crystal; symmetry; case; functional; remark; result; measured
RhPtO4; Cmmm; +1.5% uniaxial strain along [010], other dimensions held; DFT (PBEsol); -; "E(ε) − E(0) 2.789 meV/atom; uniaxial stress σ (positive in tension) 6.132 GPa"; -
SiSn; Pmma, No. 51; (001) plane strained biaxially by +1.5%; GFN1-xTB (tight binding); -; lowest zone-center optical phonon frequency (negative if imaginary) 18.62 cm^-1; -
MnZnO₃ (manganese zinc oxide); R32, No. 155; -; DFT (r2SCAN); -; total magnetic moment per atom 0.00 μB per atom; -
Ba₂ZnS₃ (barium zinc sulfide); Pnma, No. 62; -; DFT (PBE); -; distance from Zn to its farthest first-shell neighbor 2.480 Å; -
HgZnI₄ (mercury zinc iodide); -; ultrathin sheet; DFT (PBE); -; "mean distance to the closest neighbouring atom 2.624 Å; out-of-plane distance between the outermost atoms 3.523 Å; a-axis length 4.795 Å; lattice parameter b 7.259 Å; mean first-shell distance at the I site 2.964 Å"; -
Pb₄SSeTe₂; Pmm2, No. 25; (010) plane strained biaxially by -1.6%; DFT (r2SCAN); doubtful; electron effective mass 0.17 m0; -
B2 CoAl; Pm-3m; -; DFT (PBEsol); -; "single-crystal elastic constant C44 152.8 GPa; Poisson's ratio ν_H in the Hill approximation 0.249; aggregate compressional wave velocity V_P 7.476 km/s; v_t (polycrystal) 4.322 km/s; Debye temperature Θ_D from the average sound velocity 635.8 K"; Debye temperature = 630 K (calorimetric, adiabatic low-temperature calorimetry)
potassium tetrafluorocuprate(II) (K₂CuF₄); P2₁/c, No. 14; -; DFT (r2SCAN); doubtful; direction-averaged hole mass m_h (harmonic mean) 7.173 m0; -
HfWO₄ (hafnium tungsten oxide); P4/mmm, No. 123; (110) plane strained biaxially by +1%; PET-MAD-S 1.6 (machine-learned potential); -; volume per atom 10.5 A^3/atom; -
TiMo₂ReS₈ (titanium molybdenum rhenium sulfide); Imm2, No. 44; uniaxially strained by +1% along [100], zero transverse strain; PBE+D3(BJ); -; "mean distance to the closest neighbouring atom 2.392 Å; minimum first-shell coordination distance d_min of Ti 2.390 Å; distance from Ti to its farthest first-shell neighbor 2.434 Å"; -
high quartz (silicon(IV) oxide); -; -; PBE+D3; -; ΔE relative to P3221 35.08 meV/atom; -
ScGaAl2O6; R3; +1.5% biaxial strain in the (0001) plane; DFT (PBE); -; "a-axis length 5.076 Å; unit-cell parameter c 13.54 Å; D_calc 4.362 g/cm3; mean distance to the closest neighbouring atom 1.935 Å; minimum first-shell coordination distance d_min of Ga 1.960 Å; distance from Ga to its farthest first-shell neighbor 2.181 Å"; -
HfZrMo₂N₄ (hafnium zirconium molybdenum nitride); Pmm2, No. 25; -; SevenNet-0 (machine-learned potential); without LO-TO splitting; highest Γ-point phonon frequency 588 cm^-1; -
aluminum orthotantalate (AlTaO₄); Pbcn, No. 60; (100) plane strained biaxially by -1%; HSE06@PBE; -; computed E_g (direct) 5.355 eV; -
Ge₂SeTe; -; ultrathin sheet, uniaxial strain of -2% in the sheet plane, transverse to the shortest primitive vector; r²SCAN+rVV10; -; electron effective mass 0.13 m0; -
CeMg₂ Laves phase; -; -; DFT (PBE); -; total magnetic moment per atom 0.35 μB per atom; -